Formula; Space group; Method; Result; expt.
Ba2Zn7F18; P-1, #2; DFT-r2SCAN; "elastic constant (C11) 124 GPa; elastic constant (C12) 61.8 GPa; elastic constant (C13) 62.1 GPa; elastic constant (C22) 126 GPa; elastic constant (C23) 57.5 GPa; elastic constant (C33) 107 GPa"; -
Cu5AgAu2; Pbam, #55; DFT-r2SCAN; "absorption of a small sphere in water (400 to 700 nm) 29 μm²/μm³; absorption of a small sphere in water (700 to 1350 nm) 1.2 μm²/μm³"; -
ScRh3; Pm-3m; DFT-r2SCAN; volume 14.8 Å³ per atom; volume 14.93 Å³/atom (diffraction)
BaAg2Ga2; I4/mmm, #139; DFT-r2SCAN; "electrons per atom (filled shells, Ba 5p) 6.0; band centre from the Fermi level (filled shells, Ba 5p) -13.59 eV; electrons per atom (filled shells, Ag 4d) 9.8; band centre from the Fermi level (filled shells, Ag 4d) -4.98 eV; electrons per atom (filled shells, Ga 4s) 1.4; band centre from the Fermi level (filled shells, Ga 4s) -6.22 eV"; -
BaLa4Al5; P4/mmm, #123; DFT-r2SCAN; "mean Bader basin volume (Ba) 29.8 Å³; mean Bader basin volume (La) 25.7 Å³; mean Bader basin volume (Al) 31.9 Å³"; -
RbYZnCl6; P-31c, #163; r2SCAN+rVV10; "electrons per atom (filled shells, Rb 4p) 6.0; band centre from the valence band top (filled shells, Rb 4p) -8.14 eV; electrons per atom (filled shells, Y 4d) 1.6; electrons per atom (filled shells, Zn 3d) 10; band centre from the valence band top (filled shells, Zn 3d) -4.55 eV; electrons per atom (filled shells, Cl 3p) 5.6"; -
RbLaCdCl6; P-31c, #163; DFT-HSE06; calculated band gap 5.73 eV; -
La2CuZnO6; R-3, #148; DFT-HSE06; calculated gap of one spin 1.65 eV; -